First-principles data

With PBEsol, we obtain for ScHfFe4 in F-43m (+1.5% equibiaxial strain in (110)) (remark: doubtful) an energy relative to the unstrained cell of 5.141 meV/atom.
With WC, we obtain for W2Mo2Se7Te in P3m1 a hole mass (harmonic mean over directions) of 1.212 m_e.
With r2SCAN, we obtain for Ga7As3Sb4 in Cm a volume of 26.1 Å³/atom.
With GFN1-xTB (tight binding), we obtain for ordered WS0.75Se1.25 in Cm (Cm configuration, 55% heteroatomic pairs) a volume of 18.1 Å³/atom.
Calculations on TiMn2 Laves phase with r2SCAN yield a lattice constant a of 4.699 Å, a lattice constant c of 7.765 Å, a density of 7.055 g/cm³, a mean distance to the nearest neighbour of 2.454 Å, a shortest distance from Ti to its first shell of neighbours of 2.756 Å and a longest distance from Ti to its first shell of neighbours of 2.910 Å. Experimentally, it has a = 4.825, c = 7.917 Å (C14).
Calculations on V4Zn5 in I4/mmm (+0.8% equibiaxial strain in (001)) with PBEsol yield a strain normal to the (001) plane of -1.050 %.
With PET-MAD-S 1.6 (machine-learned potential), we obtain for a 2D sheet of NbO2 a lowest optical phonon at the zone centre (negative if imaginary) of 282.1 cm⁻¹.
Calculations on paraelectric LiTaO3 with PBE yield an energy of formation of -2.70 eV/atom. Experiment gives LiTaO3 (rhombohedral, R3c) a formation enthalpy of -1416 kJ/mol (powder, 298 K, oxide melt solution calorimetry with thermochemical cycle).
With PBEsol, we obtain for LaMnCoGe2 in I-4m2 (remark: not the ground state) a density of states within about 0.2 eV of the Fermi level of 0.862 states/eV per atom, a spin polarisation near the Fermi level of -19.20 % and a largest spin moment on one atom of 2.564 μB.
Calculations on MgSiAs2 in P3m1 with LDA yield a volume of 23.5 Å³/atom.
Calculations on a 2D sheet of SnAsSe3 (uniaxial strain of +2.4% in the sheet plane, transverse to the shortest primitive vector) with HSE03 (remark: doubtful: the k-points may have missed a band edge, or a crossing of bands) yield a calculated band gap of 0.97 eV.
With PBE, we obtain for Fe2RhCoAl4 in P4/mmm a volume of 12.2 Å³/atom.
Calculations on RuV3O8 in Cmmm with PBE (remark: doubtful) yield a density of 5.237 g/cm³, a mean distance to the nearest neighbour of 1.923 Å, a lattice constant a of 6.527 Å, a lattice constant b of 6.575 Å, a lattice constant c of 5.644 Å and a mean distance from the V site to its 6 nearest neighbours of 1.922 Å.
Calculations on Cu2S in Pn-3m (+1.5% biaxial strain in the (001) plane) with MACE-MPA-0 (machine-learned potential) yield an energy relative to the unstrained cell of 0.327 meV/atom and a mean in-plane stress, positive in tension of 0.190 GPa.
Calculations on wurtzite ZnO in P63mc (+0.8% uniaxial strain along [1-100]) with MACE-MPA-0 (machine-learned potential) (remark: without LO-TO splitting) yield a top optical phonon of 502 cm-1. In the lab, ZnO (P63mc) shows a highest zone-centre phonon of 552 cm⁻¹ (the silent B1 mode, at 10 K, by inelastic neutron scattering, on a single crystal).
Calculations on Pb2CGe in P3m1 with PET-OMat-S (machine-learned potential) yield an energy of formation of 0.75 eV/atom.
With MACE-MPA-0 (machine-learned potential), we obtain for ordered Ba0.5Sr0.5Al4 in Cmmm a shear modulus (Hill average) of 27.96 GPa and a Young's modulus (Hill average) of 71.71 GPa.
Calculations on Al7N2P3As2 in Cm with LDA yield a volume of 17.0 Å³/atom.
Calculations on ordered InBr0.5I0.5 in Cm (+2% equibiaxial strain in (001)) with LDA yield a volume of 31.6 Å³/atom.
With r²SCAN+rVV10, we obtain for Ti3Ag5 in P4/mmm (on the lattice of Ti3Pd5) a net moment of 0.32 μB/atom.
With PBE+D3(BJ), we obtain for InGaAl2O6 in Cm a mean electron mass of 0.31 m_e.
With MS2, we obtain for Mn3Pd3AsP2 in P-6 (remark: doubtful: it includes the strain energy of another functional's geometry) an energy of formation of -0.37 eV/atom.
Calculations on corundum-type Ga2O3 (at 2 GPa) with MACE-MPA-0 (machine-learned potential) yield a volume of 9.9 Å³/atom. Experimentally, Ga2O3 (C2/m) at ambient pressure has a volume of 10.44 Å³/atom (273 K, diffraction).
With r2SCAN, we obtain for Si3GeSn2 in Imm2 an energy of formation of 0.13 eV/atom.